At the DFT-r2SCAN level, Ca1 Cr1 O4 in Cmcm, No. 63 shows a shear modulus G of 23.2 GPa, an E of 59.4 GPa, a transverse contraction ratio of 0.28, a theoretical density of 2.84 g cm⁻³, a bulk modulus of elasticity of 40.4 GPa and an A^U of 1.5. Measurements on Ca1 Cr1 O4 (I41/amd) find a density of 3.12 g/cm³ and a bulk modulus of 103.7 GPa (powder, energy-dispersive X-ray diffraction in a diamond anvil cell).

At the DFT-r2SCAN level, Sc4AlC2Sb in P-6m2 shows a shear modulus G of 65.8 GPa, an E of 162 GPa, a transverse contraction ratio of 0.23, a theoretical density of 4.10 g cm⁻³, a bulk modulus of elasticity of 99.2 GPa and an A^U of 0.07.

At the DFT-r2SCAN level, Au3 Ca2 Sb1 in Pmm2, No. 25 shows a shear modulus G of 25.4 GPa, an E of 67.2 GPa, a transverse contraction ratio of 0.32, a theoretical density of 9.43 g cm⁻³, a bulk modulus of elasticity of 55.1 GPa and an A^U of 0.60.

At the DFT-r2SCAN level, α-ZnP₂O₆ in C2/c, No. 15 shows a shear modulus G of 45.4 GPa, an E of 116 GPa, a transverse contraction ratio of 0.28, a theoretical density of 3.63 g cm⁻³, a bulk modulus of elasticity of 84.0 GPa and an A^U of 0.81. In experiments on ZnP2O6 (amorphous), the density is 2.88 g/cm³ (melt-quenched glass).

According to DFT-r2SCAN, Zn2InGa2 in I4/mmm has a shear modulus G of 25.5 GPa, an E of 67.0 GPa, a transverse contraction ratio of 0.31, a theoretical density of 6.85 g cm⁻³, a bulk modulus of elasticity of 59.1 GPa and an A^U of 1.2.

At the r2SCAN+U level, Ce2Te4O11 in C2/c shows a shear modulus G of 32.6 GPa, an E of 80.5 GPa, a transverse contraction ratio of 0.23, a theoretical density of 5.98 g cm⁻³, a bulk modulus of elasticity of 45.4 GPa and an A^U of 1.1.

According to DFT-r2SCAN, ScMgNiPt in F-43m has a shear modulus G of 34.0 GPa, an E of 93.4 GPa, a transverse contraction ratio of 0.38, a theoretical density of 8.54 g cm⁻³, a bulk modulus of elasticity of 125 GPa and an A^U of 3.6.

According to DFT-r2SCAN, fluorite-type TmH₂ has a shear modulus G of 65.0 GPa, an E of 159 GPa, a transverse contraction ratio of 0.22, a theoretical density of 8.77 g cm⁻³, a bulk modulus of elasticity of 95.0 GPa and an A^U of 0.51. In experiments on TmH2 (Fm-3m), the density is 8.61 g/cm³ (fluorite).